Calculations on FeNi2Ta (I4/mmm, no. 139) with PET-OMat-S (machine-learned potential) (remark: without LO-TO splitting) yield a top optical phonon of 244 cm-1.
With PBEsol, we obtain for Ag6Ni (I4/mmm, no. 139) (remark: without LO-TO splitting) a top optical phonon of 220 cm-1.
With PET-OMat-S (machine-learned potential), we obtain for NiPdRh4Ti2 (Cmmm, no. 65) (remark: without LO-TO splitting) a top optical phonon of 243 cm-1.
Calculations on cubic NSc with PBEsol (remark: without LO-TO splitting) yield a top optical phonon of 305 cm-1. In experiments on NSc (Fm-3m), the highest zone-centre phonon is 340.7 cm⁻¹ (film, spectroscopic ellipsometry).